Compound	Symmetry	Case	expt.	Method	Remark	Result
CrMo3C2N2	No. 156	-	-	PBEsol	-	cell volume per atom 9.5 Å³ per atom
Sc-Pd-Cu compound Sc3Pd2Cu	No. 164	(10-10) face, film 8.0 angstroms in thickness	-	MACE-MPA-0 (machine-learned potential)	-	surface energy per unit area 1.23 J/m^2
Zr-Au-Sn compound Zr6AuSn	No. 200	antimony-on-tin substitution (Sb_Sn), substituted fraction x = 1/4	-	r2SCAN+SOC	-	DOS within ~0.4 eV of EF 0.790 states/eV per atom
Zn-In compound ZnIn8	No. 139	(100) face, film 9.9 angstroms in thickness	-	PBEsol	doubtful	DOS within ~0.2 eV of EF 0.477 states/eV per atom
tantalum phosphide (TaP)	No. 109	-	band gap 0 eV (metallic, no gap)	HLE17	-	computed energy band gap 0.00 eV
PtNiCu2	I4/mmm	Zn substituting for Ni, 1 in 8	-	PBEsol+DMFT	-	largest local d moment surviving at long times in the paramagnet 0.416 Bohr magnetons; largest instantaneous d-shell magnetic moment 1.019 Bohr magnetons
Ca-Mg-Y compound Ca2Mg3Y	No. 123	cadmium-on-magnesium substitution (Cd_Mg) (14-fold site), substituted fraction x = 1/12	-	HSE12	-	DOS within ~0.4 eV of EF 0.651 states/eV per atom
barium iridium platinum germanide (Ba2IrPt3Ge4)	No. 115	neutral native platinum interstitial (Pt_i), 30-atom supercell	-	optB88-vdW	-	DOS within ~0.4 eV of EF 0.486 states/eV per atom
Ir4Bi3SbSe4	R3	-	-	r2SCAN	-	formation energy from the elements -0.38 eV atom⁻¹
scandium rhodium selenide (Sc7Rh2Se2)	No. 44	-	-	r2SCAN	-	DOS within ~0.4 eV of EF 0.730 states/eV per atom
Ta-Ru-Pt compound Ta5Ru6Pt	No. 71	(001) face, film 19.0 angstroms in thickness	-	HSE06	-	computed energy band gap 0.00 eV
CaSiN2 (110) surface	No. 122	film 5.5 angstroms in thickness	bulk CaSiN2 (orthorhombic, Pbca): optical gap 4.16 eV (powder, diffuse reflection spectrum)	HSE06	-	computed energy band gap 3.37 eV
Fr4OCl2	I4/mmm	N substituting for O, 1 in 5	-	r2SCAN+D3(BJ)	doubtful: the moment doesn't fit the electron count, so bands are partly filled on this k-mesh	net magnetic moment of the simulation cell (spin only) 1.25 Bohr magnetons; max. atomic spin moment ms 1.163 Bohr magnetons
H3OBr	-	neutral bromine vacancy (V_Br) in a sheet, 35-atom supercell, referenced to the pure elements	-	r2SCAN	-	formation energy 4.03 eV
La-Hf-Co compound LaHfCo10	No. 47	-	-	PBEsol+DMFT	-	largest local d moment surviving at long times in the paramagnet 0.917 Bohr magnetons; largest instantaneous d-shell magnetic moment 1.658 Bohr magnetons
Sc-Pt-Zn compound ScPt5Zn4	No. 123	(101) face, film 11.4 angstroms in thickness	-	r2SCAN+D3(BJ)+SOC	-	DOS within ~0.2 eV of EF 0.292 states/eV per atom